Computed values

We ran PBEsol on YZrZn2 (space group Fm-3m) and found that its C44 is 51.44 GPa, its Drude plasma energy ħω_p averaged over directions is 3.274 eV, its mean ρ_0 × λ over crystal directions is 12.85 10⁻¹⁶ Ω m², its Poisson's ratio from the Hill-averaged bulk and shear moduli is 0.328, its longitudinal wave velocity of the polycrystalline aggregate is 4.493 km/s and its polycrystalline shear wave velocity is 2.275 km/s.

When Ti2Mo (space group Fmmm) is calculated with optB86b-vdW, the volume is 16.2 Å^3/atom.

When cubic InCa₃O (space group Pm3̄m) is calculated with WC, the DOS within ~0.2 eV of E_F is 0.704 states/eV per atom.

When monoclinic PbCa₂SrTeSe₃ (space group Pm) is calculated with PET-OMAD-S (machine-learned potential) (remark: without LO-TO splitting), the highest phonon wavenumber at q = 0 (without LO–TO splitting) is 213 cm-1.

We ran PBEsol on hexagonal SnAuHf₄N₂ (space group P6̄m2) and found that its volume is 15.9 Å^3/atom.

We ran r2SCAN+rVV10 on tetragonal CuBaPF (space group P4/nmm) and found that its calculated energy gap is 0.00 eV.

We ran PBEsol on orthorhombic NiRuSr (space group Imma) and found that its bulk elastic modulus is 111 GPa.

When KNbO3 (space group Amm2) (-0.8% biaxial strain in the (010) plane) is calculated with r2SCAN+D3(BJ)-ATM (remark: without LO-TO splitting), the highest phonon wavenumber at q = 0 (without LO–TO splitting) is 597 cm-1. Experimentally, unstrained KNbO3 (orthorhombic perovskite, Amm2) has a highest zone-centre phonon of 600 cm⁻¹ (ceramic, 300 K, Raman).

When tetragonal SnHg₂GeAs₄ (space group I4̄) is calculated with vdW-DF-cx (remark: doubtful: it includes the strain energy of another functional's geometry), the enthalpy of formation is 0.07 eV per atom.

When orthorhombic Cd₄MgS₂Se₃ (space group Imm2) is calculated with PET-OMat-S (machine-learned potential) (remark: without LO-TO splitting), the highest phonon wavenumber at q = 0 (without LO–TO splitting) is 313 cm-1.

We ran vdW-DF2 on orthorhombic WSi₂C₃ (space group Imm2) and found that its calculated energy gap is 0.00 eV.

When cubic SnRuMn₂ (space group F4̄3m) (-1.5% biaxial strain in the (111) plane) is calculated with r2SCAN, the wavenumber of the lowest-lying optical phonon at the Brillouin zone centre (negative if imaginary) is 145.6 cm-1.

When Sn3Si7 (space group Imm2) is calculated with PET-MAD-S 1.6 (machine-learned potential), the Hill-averaged shear modulus G_H is 37.91 GPa, the E_VRH is 96.22 GPa, the Poisson's ratio from the Hill-averaged bulk and shear moduli is 0.269, the empirically predicted hardness H_V is 5.725 GPa, the longitudinal wave velocity of the polycrystalline aggregate is 5.618 km/s and the polycrystalline shear wave velocity is 3.158 km/s.

When VPd2Zn (space group P4/mmm) (on the lattice of VNi2Zn) is calculated with PBEsol (remark: without LO-TO splitting), the highest phonon wavenumber at q = 0 (without LO–TO splitting) is 371 cm-1.

We ran r2SCAN on BaCu2GeS4 (space group P3121) and found that its wavenumber of the lowest-lying optical phonon at the Brillouin zone centre (negative if imaginary) is 48.51 cm-1, its mean electronic dielectric constant ε_∞ is 7.030 and its static refractive index n(0) averaged over directions is 2.651.

When Sn5Pb3O12 (space group P1) is calculated with r2SCAN, the avg. distance from Sn to its 6 NNs is 2.425 angstrom.

We ran PBEsol on Sc2PBi (space group P63/mmc) (+1.5% biaxial strain in the (11-20) plane) (remark: without LO-TO splitting) and found that its highest phonon wavenumber at q = 0 (without LO–TO splitting) is 347 cm-1.

When tetragonal Au₄Sc (space group I4/m) is calculated with r2SCAN, the volume is 17.7 Å^3/atom.

When scheelite-type CaMoO4 (space group I41/a) is calculated with mTASK, the calculated energy gap is 4.52 eV. Experiment gives CaMoO4 (I41/a) a band gap of 3.87 eV (powder, optical band gap).

When trigonal Ta₄CN (space group P3̄m1) is calculated with r2SCAN, the phonon-limited in-plane resistivity ρ_ab at 300 K is 20.17 μΩ·cm, the phonon resistivity ρ_ph parallel to c at T = 300 K is 13.81 μΩ·cm, the electron-phonon coupling constant λ is 0.481 and the mean free path of electrons at 300 K is 6.992 nm.

We ran DD-r2SCANH on monoclinic vanadium(V) fluoride (VF₅) (space group Cc) (at 0.5 GPa) and found that its calculated energy gap is 8.27 eV.

We ran PBEsol on ScPdCuGe2 (space group I-4m2) (-3.6% biaxial strain in the (001) plane, other dimensions held) (remark: without LO-TO splitting) and found that its highest phonon wavenumber at q = 0 (without LO–TO splitting) is 344 cm-1.

We ran PBEsol on trigonal HgPbSSe (space group P3m1) (remark: without LO-TO splitting) and found that its highest phonon wavenumber at q = 0 (without LO–TO splitting) is 282 cm-1.

When monoclinic ordered Sn₀.₂₅Si₀.₂₅Ge₀.₅ (space group Pm) (+1% uniaxial strain along [010]) is calculated with HSE06, the volume is 25.1 Å^3/atom.